formula & space group & functional & volume [Å3/atom] & experimental value \\
\hline
Ba₃B₂N₄ & Immm & DFT (r2SCAN) & 19.0 & Ba3B2N4 (P212121): volume 19.25 Å³/atom (diffraction) \\
Ga₃Zn₅Ca₂ & Ibam & DFT (r2SCAN) & 18.7 & - \\
Ga₂Pt₂Ti₃ & C2/m & DFT (r2SCAN) & 15.7 & - \\
Cs₂HBr & R3m & r2SCAN+rVV10 & 38.4 & - \\
InSc₂N & P6₃/mmc & DFT (r2SCAN) & 17.1 & - \\
Cs₂BrF & P4/nmm & r2SCAN+rVV10 & 37.3 & - \\
YRhCuSi2 & I-4m2 & DFT (r2SCAN) & 16.0 & - \\
Au6InAl & C2/m & DFT (r2SCAN) & 18.2 & - \\
Co₃Ni₃S₈ & R-3m & DFT (r2SCAN) & 14.5 & - \\
GaRh₂La₂ & Cmce & DFT (r2SCAN) & 22.0 & - \\
Na2CmF6 & P-3 & DFT (r2SCAN) & 12.4 & - \\
AgPd₄B & Immm & DFT (r2SCAN) & 14.2 & - \\
ZrIn₂CaO₆ & R3 & DFT (r2SCAN) & 13.2 & - \\
Ga₄Sr₃Si₂ & C2/m & DFT (r2SCAN) & 24.5 & - \\
ordered Sr₀.₂Ca₀.₈O & C2/m & DFT (r2SCAN) & 14.5 & - \\
Zn₃CuY₂ & Pmm2 & DFT (r2SCAN) & 19.5 & - \\
Pd₅MgTe & P4/mmm & DFT (r2SCAN) & 17.0 & - \\
V₂Nd₅O₁₂ & P-1 & r2SCAN+U & 14.3 & - \\
FeMnCr & I4mm & DFT (r2SCAN) & 12.6 & - \\
Ca₄Sr₉Ba & P6₃/mmc & DFT (r2SCAN) & 54.1 & - \\
CuSnAsSe3 & P21/m & DFT (r2SCAN) & 23.9 & - \\
C₉H₁₂BrN₃O₄S & P-1 & r2SCAN+rVV10 & 9.8 & - \\
AgMgMnCl6 & P-31c & r2SCAN+U & 22.3 & - \\
Ag₂SrSiTe₄ & I222 & r2SCAN+rVV10 & 30.1 & - \\
CmTeI & Pmmn & r2SCAN+rVV10 & 39.7 & - \\
Mn₆MgSr₈O₂₀ & P1 & r2SCAN+U & 13.0 & - \\
Hf4InAl & C2/m & DFT (r2SCAN) & 20.9 & - \\
GaTi₃C & Pmmn & DFT (r2SCAN) & 14.1 & - \\
Ba₂PF & P3m1 & r2SCAN+rVV10 & 32.5 & - \\
BiRu₂La₅ & I4/mcm & DFT (r2SCAN) & 30.3 & - \\
Cu₃K₂RbP₂ & R-3m & DFT (r2SCAN) & 23.7 & - \\
Co₃V₃Ta₆C₂ & Imm2 & DFT (r2SCAN) & 13.5 & - \\